DFT results

cadmium selenide (CdSe) (R-3m), lattice parameters set to CdTe values by rev-vdW-DF2 -> hole mass (harmonic mean over directions) 0.981 m_e, shear modulus (Hill average) 4.95 GPa, Young's modulus (Hill average) 11.64 GPa, elastic constant C11 40.25 GPa, elastic constant C12 12.05 GPa [experiment: unstrained CdSe (P63mc): hole mass = 0.6 m_e (density-of-states), shear modulus = 15.29 GPa (polycrystal, 295 K, from pulse-echo speeds of sound), Young's modulus = 50 GPa]
C6H18AlCl3N2 (Pnma), under uniaxial strain of -1% in the [100] direction by HSE06+D3 (remark: doubtful) -> hole mass (harmonic mean over directions) 2.998 m_e